First-principles data

| Compound | Symmetry | System | Theory | Remark | Result | lab value |
|---|---|---|---|---|---|---|
| Heusler AlCo2Ta | - | - | BLYP | - | lowest zone-centre optic mode frequency (negative when imaginary) 170.3 cm-1 | - |
| triclinic CuLu3O6 | P-1 | - | r²SCAN | - | lowest zone-centre optic mode frequency (negative when imaginary) 82.57 cm-1 | - |
| tetragonal GaZnTi2 | P4/mmm | - | GGA-PBEsol | - | Debye temperature from elastic constants 417.9 K | - |
| hexagonal MoN | P63/mmc | - | HSE | - | N(E) within ~0.2 eV of E_F 0.275 states/eV per atom | - |
| rhombohedral Al5As2Sb3 | R3m | - | HSE | - | CBM effective mass 0.13 m₀ | - |
| SnGe3O8 | R-3 | - | SOGGA | - | highest Γ-point phonon frequency of the simulation cell 727.4 cm-1 | - |
| BeHg2ZnS4 | P3m1 | - | r²SCAN | - | V/N 21 Å³ per atom | - |
| tetragonal Zn2CoZr3 | P4/mmm | - | r²SCAN+rVV10 | not the ground state; doubtful | N(E) within ~0.2 eV of E_F 0.558 states/eV per atom | - |
| monoclinic GaAlSc6Si4 | C2/m | ε_biax = +0.8% in the (001) plane | GGA-PBEsol | - | V/N 18 Å³ per atom | - |
| trigonal Co2Si3 | P-3m1 | - | r²SCAN | - | N(E) within ~0.2 eV of E_F 0.294 states/eV per atom; directionally averaged bare plasma frequency 3.203 eV; free-carrier plasma energy in the ab plane 3.249 eV; Drude plasma energy ħω_p along the c axis 3.108 eV; directionally averaged resistivity–mean free path product 22.18 10⁻¹⁶ Ω m²; (ρλ)_ab 22.70 10⁻¹⁶ Ω m² | - |
| CsK3H4 | I4/mmm | - | r²SCAN | - | V/N 26 Å³ per atom | - |
| cubic CuV3N | Pm-3m | - | r²SCAN | - | crystallographic density D_x 6.582 g/cc; mean NN distance 2.097 Å; unit cell dimension a 3.873 Å; average distance from the V site to its 2 nearest neighbors 1.937 Å | - |
| ScAl5N6 | P-4m2 | +0.8% biaxial strain in the (110) plane | r²SCAN | - | ε_zz (z normal to the (110) plane) -0.926 % | - |
| monoclinic Be2Rb2BrCl5 | Cm | - | r²SCAN | - | hole eff. mass (directional harmonic avg.) 2.008 m₀; highest Γ-point phonon frequency of the simulation cell 631.8 cm-1; enthalpy of mixing ΔH_mix from the Cmc21 end members RbBeCl3 and RbBeBr3 5.506 meV atom⁻¹ | - |
| monoclinic Cd2Sb2O7 | C2/m | - | r²SCAN | - | polycrystalline shear wave velocity 2.112 km/s; Debye temperature from elastic constants 283.7 K | - |
| orthorhombic Pb3O4 | Pbam | under biaxial strain of +1.5% in the (100) plane, other dimensions fixed | r²SCAN | - | static dielectric constant 23 | unstrained Pb3O4 (P42/mbc): static permittivity = 20 (powder, 300 K, dielectric measurement) |
| HfCo2In | Fm-3m | - | OFR2 | - | N(E) within ~0.2 eV of E_F 0.363 states/eV per atom; average electron speed at the Fermi level 4.340 10⁵ m/s; DOS spin polarization near E_F 72.81 %; highest spin magnetic moment among all atomic sites 0.692 μB | - |
| tetragonal MnSr2O2F2 | I4/mmm | - | MS-B86bl | not the ground state | highest spin magnetic moment among all atomic sites 2.804 μB | - |
| BS | Fm-3m | - | mBEEF | - | N(E) within ~0.2 eV of E_F 0.262 states/eV per atom; average electron speed at the Fermi level 13.53 10⁵ m/s | - |
| hexagonal BiSF | P63mc | - | r²SCAN+D3(BJ)-ATM | - | calculated E_g^dir 2.236 eV | - |
| monoclinic TaLuSe4 | P2/c | uniaxial [010] strain of -1% | TASK | - | calculated band gap 1.1 eV | - |
| RbIBrCl | R3m | - | r²SCAN+D3(BJ)-ATM | - | highest Γ-point phonon frequency of the simulation cell 232.6 cm-1 | - |
| Ga2NP | Cm | - | r²SCAN+D3(BJ) | - | crystallographic density D_x 4.959 g/cc; mean NN distance 2.059 Å; mean nearest-neighbour distance of Ga 2.023 Å | - |
| tetragonal W3Nb2V | P4/mmm | - | DFT-LDA | - | N(E) within ~0.2 eV of E_F 0.721 states/eV per atom | - |